At the vdW-DF-cx level, PdAg2F3Br [Amm2, #38] shows a ΔHf of -0.85 eV atom⁻¹.

According to DFT-r2SCAN, PdTl2Cl3Br [Amm2, #38] (+0.8% uniaxial strain along [001]) has a strain energy Es of 0.100 meV/atom and a uniaxial normal stress (compression negative) of 0.126 GPa.

According to DFT-HSE06, Ga2In2PSb3 [Cm, #8] (at 3 GPa) has a calculated minimum vertical band gap of 0.918 eV.

According to PET-OMat-S (machine-learned potential), the molybdenum ruthenium iridium oxide MoRuIrO6 [P3m1, #156] (+1% biaxial strain in the (0001) plane) has a strain energy Es of 2.616 meV/atom and an average in-plane stress (σxx + σyy)/2 (tensile > 0) of 4.211 GPa.

At the Stillinger-Weber (force field) level, HgCd3Se2STe [Cm, #8] shows a cell volume per atom of 28.4 Å³ per atom.

According to r²SCAN+rVV10, BiSbSeTe2 [P2/m, #10] (+1.5% uniaxial strain along [010]) has a cell volume per atom of 32.2 Å³ per atom.

According to MACE-MPA-0 (machine-learned potential), TaZrV2N4 [Pmm2] (remark: without LO-TO splitting) has an ω_max(Γ) of 619 cm^-1.

According to DFT-PBEsol, KGaO2 (potassium metagallate) [P63/mmc, #194] has a wavenumber of the lowest-lying optical phonon at the Brillouin zone centre (negative if imaginary) of 67.40 cm^-1, an ε∞ (isotropic average) of 3.800, a zero-frequency electronic refractive index (directional average) of 1.949 and a refractive index difference ne − no of -0.111.

At the Hartree-Fock level, K2AgIrCl6 [P-3m1] (-0.5% uniaxial strain along [1-100]) shows a strain energy Es of 0.029 meV/atom and a uniaxial normal stress (compression negative) of -0.058 GPa.

According to GFN1-xTB (tight binding), B3N2As [I-4m2, #119] (-2.4% uniaxial strain along [001]) has a strain energy Es of 6.406 meV/atom and a uniaxial normal stress (compression negative) of -10.25 GPa.

At the DFT-PBEsol level, the barium hafnium titanium oxide Ba3HfTi2O9 [P-3m1, #164] shows a wavenumber of the lowest-lying optical phonon at the Brillouin zone centre (negative if imaginary) of -55.95 cm^-1, an ε∞ (isotropic average) of 5.922, a zero-frequency electronic refractive index (directional average) of 2.433 and a refractive index difference ne − no of -0.008.

At the DFT-HSE06 level, the Zr-Fe-In compound Zr2FeIn [P4/mmm, #123] (remark: doubtful: it relaxed to a cell whose proportions differ from the given one's by over 8%) shows a ΔHf of -0.20 eV atom⁻¹.

At the PET-OMAD-S (machine-learned potential) level, the V-Mo-W compound V3MoW [Cmcm, #63] shows a ΔHf of -0.09 eV atom⁻¹.

According to DFT-r2SCAN, Ba2IrAgN [P4/mmm] has an electronic density of states near the Fermi level (within about 0.4 eV) of 0.378 states/eV per atom.

At the DFT-r2SCAN level, the cesium potassium indium iodide Cs2KInI4 [P2/m, #10] (remark: doubtful) shows a hole effective mass (harmonic mean over directions) of 1.318 m0.

At the DFT-r2SCAN level, the magnesium zinc oxide Mg3ZnO4 [C2/m, #12] (at 3 GPa) shows a cell volume per atom of 9.2 Å³ per atom.

According to PET-OMat-S (machine-learned potential), InAl3P2Sb2 [P-4m2] has a ΔHf of -0.25 eV atom⁻¹.

At the DFT-r2SCAN level, AlB2P3 [P3m1, #156] shows a wavenumber of the lowest-lying optical phonon at the Brillouin zone centre (negative if imaginary) of 123.8 cm^-1.

At the HISS level, the cadmium tantalum niobium nitride Cd4TaNbN6 [C2, #5] shows a calculated band gap of 2.58 eV.

According to DFT-r2SCAN, Al4In2AsP3Sb2 [C2, #5] (remark: doubtful) has a hole effective mass (harmonic mean over directions) of 0.330 m0.

According to DFT-PBEsol, the Mg-Nb-Ga compound MgNbGa2 [P4/mmm, #123] (on the lattice of MgZrGa2) has a wavenumber of the lowest-lying optical phonon at the Brillouin zone centre (negative if imaginary) of 129.3 cm^-1.

In experiments on AlMo2TiC2 (P63/mmc), the highest zone-centre phonon is 704.2 cm⁻¹ (powder, Raman). According to DFT-PBEsol, o-MAX AlMo2TiC2 (remark: without LO-TO splitting) has an ω_max(Γ) of 726 cm^-1.

At the MACE-MPA-0 (machine-learned potential) level, the Ti-Ru-Ga compound Ti2Ru3Ga [P4/mmm, #123] (remark: without LO-TO splitting) shows an ω_max(Γ) of 315 cm^-1.

At the r²SCAN+rVV10 level, the hafnium vanadium niobium nitride Hf2VNbN4 [P3m1, #156] (on the lattice of Hf2TaNbN4) shows an electronic density of states near the Fermi level (within about 0.2 eV) of 0.330 states/eV per atom.

According to DFT-PBEsol, the Hf-Cu-Ga compound HfCu4Ga [F-43m, #216] has an electrical resistivity at 300 K of 56.1 micro-ohm cm.

At the DFT-HSE06 level, Sr2Ca2Mg2P2BiSb [Cm] shows a unit-cell parameter a of 16.83 angstrom, a unit-cell parameter b of 4.441 angstrom, a lattice constant c of 7.753 angstrom, a density ρ of 3.993 g/cm³, a ⟨dNN⟩ of 2.808 angstrom and a β angle of the conventional unit cell of 90.24 deg.

According to SevenNet-0 (machine-learned potential), Hf2TiRu3Fe3Sn3 [Imm2] has a Voigt–Reuss–Hill shear modulus of 22.77 GPa, a polycrystalline Young's modulus (Hill) of 65.06 GPa, a VRH Poisson's ratio of 0.429, a longitudinal sound speed in the polycrystalline material of 4.090 km s⁻¹, a polycrystalline transverse sound velocity of 1.446 km s⁻¹ and a θD from elastic constants of 195.6 K.

At the PBE0 level, the cadmium mercury zinc telluride CdHg3ZnTe5 [R3m, #160] shows a calculated band gap of 0.98 eV.

At the DFT-r2SCAN level, RhAsS [P213, #198] shows a K0 of 155 GPa.

According to DFT-HSE06, the zirconium niobium carbide ZrNb3C4 [Pmmm, #47] has a wavenumber of the lowest-lying optical phonon at the Brillouin zone centre (negative if imaginary) of 89.35 cm^-1.

At the MACE-MPA-0 (machine-learned potential) level, the La-Ca compound LaCa [R-3m, #166] shows a ΔHf of 0.06 eV atom⁻¹.

According to DFT-r2SCAN, the Ag-Zn compound Ag6Zn [C2/m, #12] has a ⟨d⟩ from the Zn site to its 12 NNs of 2.860 angstrom.